First-principles data

With the study of doping limits (r²SCAN, against HSE06's band edges), we obtain for Hf3Cu4O8 [R-3m, No. 166] a Fermi-level limit for hole doping, measured upward from the top of the valence band of 1.07 eV and an n-type doping limit below the CBM of 2.44 eV.
Calculations on TaZn2Sr4SbO10F2 [Cm, No. 8] (ion: Mn2+) with r²SCAN+U, scaled to measurement yield a r2SCAN+U-derived photon energy of Mn(II) emission of 1.86 eV.
Calculations on Rh [P-62m, No. 189] with DFT-r2SCAN yield a bulk modulus K of 263 GPa. When Rh (fcc, Fm-3m) is measured, the bulk modulus is 271 GPa.
Calculations on SeO2 [Ama2, No. 40] with a fit to the RPA's screening (on r²SCAN's bands) yield an inverse screening length μ of 1.33 Å⁻¹.
Calculations on TaCoTe2 [P21/c, No. 14] with DFT-r2SCAN yield a ρ of 8.56 g cm⁻³, a ΔE vs. competing phases of 92 meV atom⁻¹, an atomization energy per atom of 4.61 eV per atom and a DOS(EF) of 0.18 per eV per atom.
Calculations on MoS2 [P-62c] with rev-vdW-DF2 yield a volume of 18.7 Å³/atom. When MoS2 (R3m) is measured, the volume is 17.68 Å³/atom (diffraction).
Calculations on Bi2Pt2Ir3Sb4 [P-3m1, No. 164] with r²SCAN+D4 yield a bulk modulus K of 106 GPa.
With DFT-r2SCAN, we obtain for PdY2 [I4/mcm, No. 140] (remark: the magnetic order is undecided) a max. atomic moment of 0.27 μ_B, a saturation magnetisation μ_0M_s of 0.23 T and an absolute spin polarisation at the Fermi level of 41 %.
Calculations on the (11-22) surface of Sr2La3Ge3 [P63/mcm] with DFT-r2SCAN yield an E_surf of 0.79 J m-2.
Calculations on Hg2Ag2SiSeS4 [P21, No. 4] with DFT-r2SCAN yield a volume of 23.6 Å³/atom.
With r²SCAN+rVV10, we obtain for Hg3Y2Na2 [P4/mmm, No. 123] an elongation of the equilibrium morphology of 1, a particle flatness (Wulff model) of 3.03, a dominant facet family's share of the equilibrium crystal shape (ECS) area of 59 %, a mean specific surface energy of the Wulff polyhedron of 0.50 J m-2, a formation energy of a 5 nm nanoparticle of -0.273 eV per atom and a sphericity (Wulff construction) of 0.74.
Calculations on Ti4IrB3C2 [P-3m1] with DFT-r2SCAN yield a calculated energy band gap of 0.00 eV.
With r²SCAN, against HSE06's band edges, we obtain for the point defect As_Se in Pb3LiSiSe4I3 [P63, No. 173] an acceptor ionization energy of 0.94 eV, a min(ET − EV, EC − ET) for the deepest defect level of 0.94 eV and a classical carrier capture barrier ΔEb of 1.73 eV.
With r²SCAN+rVV10, we obtain for BaMg2Sb2 [P-3m1] a calculated energy band gap of 1.15 eV.
Calculations on ordered GeTe0.25Se0.75 [Pmn21, No. 31] with DD-r²SCANH with spin-orbit coupling yield a bandgap difference (lowest direct − fundamental, DD-r2SCANH) of 0.09 eV.
Calculations on ThCe3O8 [Pm-3m, No. 221] with DFT-r2SCAN yield a formation enthalpy of -3.83 eV per atom.